Calculated properties

orthorhombic Fe4O5 (space group Cmcm) / r2SCAN / lattice constant a: 2.838 Å / lattice constant b: 9.853 Å / lattice constant c: 12.561 Å; vs expt.: a = 2.892, b = 9.798, c = 12.583 Å (Fe4O5-I, CaFe3O5-type orthorhombic, single crystal, 293 K, single-crystal XRD, on the paper's own axes)